Calculated properties

With r2SCAN, we obtain for NaAgSc2Se4 (P4/mmm) a formation energy from the elements of -1.38 eV/atom.

With PBE, we obtain for the ordered Ga0.5In0.5As0.5Sb0.5 (11-20) surface (R3m) (6.6 Å slab) an avg. NN distance r_NN of 2.612 Å, a height difference between the highest and lowest nuclei in the film of 5.248 Å and a shortest interatomic distance d_min of 2.509 Å.

Calculations on Al2AsP (P-4m2) with PET-MAD-S 1.6 (machine-learned potential) yield a maximum zone-centre vibrational frequency of the computational cell of 408.0 1/cm and a mixing energy relative to AlP and AlAs in the F-43m structure of 7.524 meV atom⁻¹.

With PBE, we obtain for a neutral Nb vacancy in C15 NbCr2 (Fd-3m) (24-atom cell, Nb-rich) an E_form of 4.17 eV.

Calculations on the B2 YCu (1 1 0) surface (14.7 Å slab) with r2SCAN yield a density of electronic states g(E) within roughly 0.2 eV on either side of the Fermi level of 0.731 states/eV per atom.

Calculations on a neutral missing thorium atom in ThSi (P63/mmc) (supercell size: 32 atoms, chemical potential limit: Si-rich) with r2SCAN+SOC (remark: doubtful: it includes the strain energy of another functional's geometry) yield an E_form of 4.87 eV.

With PBE, we obtain for a thin film exposing the (10-10) face of Pd (thickness ≈ 14 Å) a density of electronic states g(E) within roughly 0.2 eV on either side of the Fermi level of 2.131 states/eV per atom.

Calculations on the Cs2GeCS (11-20) surface (P-6m2) (7.1 Å slab) with PBE (remark: doubtful: it includes the strain energy of another functional's geometry) yield a surface energy per unit area of -0.59 J m⁻².

With LDA (VWN), we obtain for a freestanding sheet of ZrSnS2Se2 (P2/m) (number of layers: 1) (remark: doubtful) a density of electronic states g(E) within roughly 0.2 eV on either side of the Fermi level of 0.169 states/eV per atom.

With PBE, we obtain for the Ni2CuSn (1 0 0) surface (Ama2) (8.6 Å slab) an avg. NN distance r_NN of 2.558 Å, a height difference between the highest and lowest nuclei in the film of 6.879 Å and a shortest interatomic distance d_min of 2.508 Å.

Calculations on the FeCo4 (1 1 0) surface (I4/mmm) (6.9 Å slab) with PBEsol yield a density of electronic states g(E) within roughly 0.2 eV on either side of the Fermi level of 1.167 states/eV per atom, a spin polarisation of the electronic states near the Fermi level of -71.73 % and a maximum local spin moment of 2.870 μ_B.

With PET-OMat-S (machine-learned potential), we obtain for the ordered Hf0.5Zr0.5N (0 0 1) surface (I41/amd) (9.0 Å slab) a surface energy per unit area of 1.15 J m⁻².

With rSCAN, we obtain for the CdO (1 1 0) surface (F-43m) (9.0 Å slab) a CBM depth below vacuum of 5.13 eV.

Calculations on the TaPbS2 (11-20) surface (P63/mmc) (6.6 Å slab) with PBE yield a calculated band gap E_g of 0.00 eV. In the lab, bulk TaPbS2 (P63/mmc) shows a band gap of 0 eV (a metal, no gap).

With PBEsol, we obtain for ordered In0.25Ga0.25Al0.5Sb (P222) a formation energy from the elements of 0.02 eV/atom.

With r2SCAN, we obtain for BiSbSe2I2 (Pmn21) a calculated maximum gap around the Fermi energy of 1.654 eV and a calculated energy gap between occupied and unoccupied states of 1.654 eV.

With PET-OMat-S (machine-learned potential), we obtain for the (010) surface of TiTaGe2 (Amm2) (7.5 Å film) (remark: doubtful) a surface energy per unit area of 1.41 J m⁻².

Calculations on CdI2-type MgI2 (P-3m1) with rev-vdW-DF2 yield a unit-cell parameter a of 4.158 Å, a c lattice constant of 6.846 Å, a density ρ of 4.505 g/cm³, an avg. NN distance r_NN of 2.929 Å and a mean interatomic distance between magnesium and its 6 nearest neighbouring atoms of 2.929 Å. Experiment gives it a = 4.14, c = 6.9 Å (CdI2 type) and a density of 4.43 g/cm³ (298 K).

With SevenNet-0 (machine-learned potential), we obtain for the Al2Si2O7 (0 0 1) surface (C2/c) (4.4 Å slab) a surface energy per unit area of 1.34 J m⁻².

With MACE-MPA-0+D3(BJ) (machine-learned potential), we obtain for YGaAl2O6 (R3) an atomic volume of 10.1 Å³/atom.

With AM05, we obtain for the (001) surface of diamond cubic Si (Fd-3m) (20.5 Å film, hydrogen-capped) a calculated band gap E_g of 0.77 eV. As measured, bulk Si (diamond, Fd-3m) has a band gap of 1.14 eV.

Calculations on a copper atom occupying a magnesium lattice site in Mg2Mn3AlSe8 (R-3m) (substitution level 1/4) with PBEsol yield a ΔE_sub of 1.49 eV.

With r2SCAN+D4, we obtain for a neutral missing cadmium atom (site 1 of 2) in MgCd2Zn3O6 (Cm) (36-atom supercell, elemental reference states) an E_form of 5.41 eV.

Calculations on ScTaPd2Sn2 (R3m) with PBE yield a formation energy from the elements of -0.56 eV/atom.